{"compound": "tetragonal Ge1 Mo2 Si7 W2", "space_group": "I4mm, no. 107", "system": "at 3 GPa", "method": "optPBE-vdW", "atomic volume [Å^3/atom]": 13.8}
{"compound": "tetragonal Ca1 In5 Zn1", "space_group": "P4/mmm, no. 123", "method": "r²SCAN", "atomic volume [Å^3/atom]": 25.0}
{"compound": "Ca2TiSnO6", "space_group": "Fm-3m", "method": "HISS", "atomic volume [Å^3/atom]": 12.0}
{"compound": "B2 CoFe", "space_group": "Pm-3m", "system": "-2.4% biaxial strain in the (110) plane", "method": "r2SCAN-L", "atomic volume [Å^3/atom]": 11.0, "measured": "unstrained CoFe (Pm-3m): volume 11.66 Å³/atom (diffraction)"}
{"compound": "hexagonal In1 Sc1 Se2", "space_group": "P6_3/mmc, no. 194", "system": "+2% biaxial strain in the (0001) plane", "method": "r2SCAN-L", "atomic volume [Å^3/atom]": 26.2}
{"compound": "HgCuSTe", "space_group": "R3m", "method": "GGA-PBEsol", "atomic volume [Å^3/atom]": 24.1}
{"compound": "orthorhombic Cs2 Se3 Ti1", "space_group": "Cmcm, no. 63", "method": "SG4", "atomic volume [Å^3/atom]": 33.9}
{"compound": "2H-InCuO2", "method": "GGA-PBEsol", "atomic volume [Å^3/atom]": 13.7, "measured": "InCuO2 (R-3m): volume 13.60 Å³/atom (diffraction)"}
{"compound": "monoclinic As1 Ga3 In1 N3", "space_group": "Cm, no. 8", "method": "PET-OMat-S (machine-learned potential)", "atomic volume [Å^3/atom]": 15.2}
{"compound": "Hf2SnPtSe8", "space_group": "P2/m", "system": "-2.4% uniaxial strain along [100]", "method": "rVV10", "atomic volume [Å^3/atom]": 25.2}
{"compound": "hexagonal B8 Lu3 Sc1", "space_group": "P6/mmm, no. 191", "method": "r2SCAN+SOC", "atomic volume [Å^3/atom]": 10.8}
{"compound": "CoPtW2P4", "space_group": "P-3m1", "method": "r2SCAN+rVV10", "atomic volume [Å^3/atom]": 14.0}
{"compound": "monoclinic S2 Se2 Sn7 Te3", "space_group": "C2/m, no. 12", "method": "DFT-LDA", "atomic volume [Å^3/atom]": 26.9}
{"compound": "MgHgIrCu3", "space_group": "R3m", "method": "GGA-PBEsol", "atomic volume [Å^3/atom]": 14.6}
{"compound": "Cs2NaLuCl6 double perovskite", "space_group": "Fm-3m, no. 225", "method": "PET-MAD-S 1.6+D3(BJ) (machine-learned potential)", "atomic volume [Å^3/atom]": 29.3}
{"compound": "tetragonal ordered Zr2Ge0.5Si0.5", "space_group": "I422, no. 97", "method": "GGA-PBEsol", "atomic volume [Å^3/atom]": 19.1}
{"compound": "tetragonal Al1 Sc1 Zr2", "space_group": "I-4m2, no. 119", "method": "PET-OMAD-S (machine-learned potential)", "atomic volume [Å^3/atom]": 20.5}
{"compound": "tetragonal Pt3 Ti1", "space_group": "I4/mmm, no. 139", "method": "revTPSS", "atomic volume [Å^3/atom]": 14.9, "measured": "Pt3 Ti1 (P-3m1): volume 14.61 Å³/atom (diffraction)"}
{"compound": "Cs2PoI6", "space_group": "I4/m", "method": "r²SCAN", "atomic volume [Å^3/atom]": 48.0, "measured": "Cs2PoI6 (Fm-3m): volume 45.52 Å³/atom (diffraction)"}
{"compound": "orthorhombic Cl1 I1", "space_group": "Cmcm, no. 63", "method": "PBEsol+D3(BJ)", "remark": "doubtful: it relaxed to a cell whose proportions differ from the given one's by over 8%", "atomic volume [Å^3/atom]": 30.6, "measured": "Cl1 I1 (P21/c): volume 35.72 Å³/atom (diffraction)"}
{"compound": "monoclinic In2 O4 Sr1", "space_group": "C2, no. 5", "method": "GGA-PBEsol", "atomic volume [Å^3/atom]": 15.2, "measured": "In2 O4 Sr1 (Pnma): volume 13.10 Å³/atom (diffraction)"}
{"compound": "rhombohedral ordered Mg0.5Zn0.5Se", "space_group": "R-3m, no. 166", "system": "-2.4% biaxial strain in the (10-10) plane", "method": "SCAN+rVV10", "atomic volume [Å^3/atom]": 18.9}
{"compound": "tetragonal Cu1 Ta1 Zn2", "space_group": "P4mm, no. 99", "method": "r2SCAN+SOC", "atomic volume [Å^3/atom]": 14.2}
{"compound": "orthorhombic O2 Se1", "space_group": "Fdd2, no. 43", "method": "r²SCAN", "atomic volume [Å^3/atom]": 14.0, "measured": "O2 Se1 (P42/mbc): volume 14.75 Å³/atom (286 K, diffraction)"}